Simulation summary

compound	symmetry	case	method	remark	result	experiment
BaC$_2$MgO$_6$	R-3m, rhombohedral	-	MACE-MPA-0 (machine-learned potential)	-	mean atomic volume 12.8 Å3/atom	volume 12.21 Å³/atom (diffraction)
Sc3GaN4	R-3m	+1.5% uniaxial strain along [11-20]	GGA-PBEsol	-	total energy per atom referenced to zero strain 2.355 meV/atom; axial stress under uniaxial loading (tensile positive) 4.759 GPa	-
Pt-Ni-Cu-Al compound Pt$_2$NiCuAl$_{12}$	P3m1, trigonal	at 20 GPa	r²SCAN	-	D(E) averaged from about 0.4 eV below to about 0.4 eV above E$_F$ 0.248 states/eV per atom	-
silver gallate (AgGaO$_2$)	R-3m, rhombohedral	on the lattice of AgInO2	vdW-DF-cx	without LO-TO splitting	top zone-centre optical mode 511 cm-1	unstrained AgGaO2 (3-layer polytype, R-3m): highest zone-centre phonon 674 cm⁻¹ (powder, Raman)
Rb$_2$VW$_3$O$_{12}$ (rubidium vanadium tungsten oxide)	Cm, monoclinic	-	PBE+U	-	lattice constant a 12.61 Å; unit-cell parameter b 7.384 Å; length of lattice vector c 7.249 Å; conventional unit-cell parameter β 124.4 °	-
Cd$_2$HgTe$_3$ (cadmium mercury telluride)	C222, orthorhombic	+3% biaxial strain in the (001) plane	GGA-PBE	-	lattice constant a 6.831 Å; unit-cell parameter b 20.49 Å; length of lattice vector c 6.368 Å; density 6.024 g/cm³; average nearest-neighbor distance ⟨d$_{NN}$⟩ 2.890 Å; shortest bond length from Te to its first coordination sphere 2.888 Å	-
Ge$_2$OSn$_2$Te	P4mm, tetragonal	-	GGA-PBE	-	formation enthalpy -0.01 eV per atom	-
Nb-Mo compound NbMo$_5$	Cmmm, orthorhombic	+2% biaxial strain in the (001) plane, other dimensions held	PET-MAD-S 1.6 (machine-learned potential)	-	total energy per atom referenced to zero strain 15.88 meV/atom; average in-plane normal stress (+ tensile, − compressive) 7.734 GPa	-
Ta-W-Mo compound TaW$_5$Mo$_2$	Pm, monoclinic	-2% biaxial strain in the (010) plane	GGA-PBEsol	-	lattice constant a 2.687 Å; unit-cell parameter b 4.547 Å; length of lattice vector c 10.15 Å; density 17.36 g/cm³; average nearest-neighbor distance ⟨d$_{NN}$⟩ 2.663 Å; shortest bond length from W to its first coordination sphere 2.654 Å	-
2H-germanium	-	+0.75% biaxial strain in the (0001) plane	SevenNet-l3i5 (machine-learned potential)	-	mean atomic volume 24.1 Å3/atom	unstrained Ge (Fd-3m): volume 22.63 Å³/atom (diffraction)
tetragonal lead(II) titanate	P4mm, tetragonal	-	GW (G₀W₀@PBE)	-	calculated minimum direct band gap 3.800 eV	-
ordered In$_{0.6}$Ga$_{0.4}$P$_{0.6}$As$_{0.4}$	Imm2, orthorhombic	+0.5% biaxial strain in the (001) plane	SevenNet-l3i5 (machine-learned potential)	-	mean atomic volume 25.4 Å3/atom	-
ordered LiTa$_{0.5}$Nb$_{0.5}$O$_3$	R3, rhombohedral	-	MACE-MPA-0 (machine-learned potential)	-	mean atomic volume 11.7 Å3/atom	-
AlB2-type vanadium diboride	P6/mmm, hexagonal	-2% biaxial strain in the (0001) plane	MACE-MPA-0 (machine-learned potential)	-	mean atomic volume 7.6 Å3/atom	unstrained VB2 (P6/mmm): volume 7.93 Å³/atom (295 K, diffraction)
w-boron nitride	-	-	GGA-PBE	-	calculated minimum direct band gap 8.235 eV	BN (hexagonal (layered), P63/mmc): smallest direct gap 6.42 eV (film, 300 K, photocurrent excitation spectroscopy)
Ru-Ir-Cu-Al compound RuIrCuAl	P4mm, tetragonal	-	SevenNet-l3i5 (machine-learned potential)	-	G$_H$ 63.63 GPa; Hill-averaged Young's modulus 173.6 GPa; c$_{11}$ 261.0 GPa; c$_{12}$ 166.7 GPa; c$_{13}$ 203.6 GPa; c$_{33}$ 246.6 GPa	-
NaTl$_2$NiF$_6$ (sodium thallium nickel fluoride)	Fm-3m, cubic	-	PBE+U	-	calculated lowest unoccupied minus highest occupied band energy on the Brillouin-zone sampling grid (can exceed the band gap, 0 if smaller than 0.1 eV) 0.00 eV	-
ordered InP$_{0.5}$As$_{0.5}$	P3m1, trigonal	-	GFN1-xTB (tight binding)	-	G$_H$ 19.05 GPa; Hill-averaged Young's modulus 51.73 GPa; c$_{11}$ 87.06 GPa; c$_{12}$ 50.22 GPa; c$_{13}$ 40.57 GPa; c$_{33}$ 109.4 GPa	-
CsCl-type cobalt monoaluminide	-	+0.5% biaxial strain in the (001) plane	GGA-PBE	-	density 6.119 g/cm³; average nearest-neighbor distance ⟨d$_{NN}$⟩ 2.474 Å; shortest bond length from Co to its first coordination sphere 2.474 Å; d$_{max}$ from Co to its first coordination shell 2.474 Å; ε$_{zz}$ (z normal to the (001) plane) -0.399 %	unstrained CoAl (B2, Pm-3m): density 6.14 g/cm³ (from lattice parameters)
cubic sodium metatantalate	-	+1% biaxial strain in the (001) plane	GW (G₀W₀@PBE)	-	calculated minimum direct band gap 4.323 eV	unstrained NaTaO3 (perovskite, Pnma): band gap 4.0 eV (powder, solid-state synthesis at 850 °C)
CaMg$_2$Sb$_2$ (calcium magnesium antimonide)	P-3m1, trigonal	-	GW (G₀W₀@PBE)	-	calculated minimum direct band gap 2.047 eV	-
Al$_2$BInP$_4$	P3m1, trigonal	-	GGA-PBEsol	-	mean atomic volume 19.4 Å3/atom	-
GeTe	-	sheet	GGA-PBEsol	-	ionization potential 4.06 eV	-
I$_2$OTeV$_2$	P4mm, tetragonal	-	DFT-LDA	-	D(E) averaged from about 0.2 eV below to about 0.2 eV above E$_F$ 0.923 states/eV per atom	-